Computed values

We ran PET-MAD-S 1.6+D3(BJ) (machine-learned potential) on LiHfIrSi [F-43m] (remark: without LO-TO splitting) and found that its highest zone-center phonon is 400 cm-1. We ran DFT-r2SCAN on MgCd4O5 [I4/m] (-2% biaxial strain parallel to (100)) (remark: without LO-TO splitting) and found that its highest zone-center phonon is 467 cm-1. We ran DFT-r2SCAN on ramsdellite TiO2 [Pnma] (+1.2% biaxial strain parallel to (100)) (remark: without LO-TO splitting) and found that its highest zone-center phonon is 853 cm-1. Measurements on unstrained TiO2 (rutile, P42/mnm) find a highest zone-centre phonon of 826 cm⁻¹ (Raman). When TiWCr2 [Fm-3m] is calculated with DFT (LDA) (remark: without LO-TO splitting), the highest zone-center phonon is 318 cm-1. We ran DFT-PBEsol on YbMg2Sb2 [P-3m1] (remark: without LO-TO splitting) and found that its highest zone-center phonon is 240 cm-1. We ran MACE-MPA-0 (machine-learned potential) on NbIrGe [P-6m2] (remark: without LO-TO splitting) and found that its highest zone-center phonon is 226 cm-1. We ran PET-OMat-S (machine-learned potential) on TiNiCo5 [P4/mmm] (at the lattice parameters of TiNiPt5) (remark: without LO-TO splitting) and found that its highest zone-center phonon is 153 cm-1. When SrCa3Ag6Ge2 [R3m] is calculated with DFT-r2SCAN (remark: without LO-TO splitting), the highest zone-center phonon is 221 cm-1.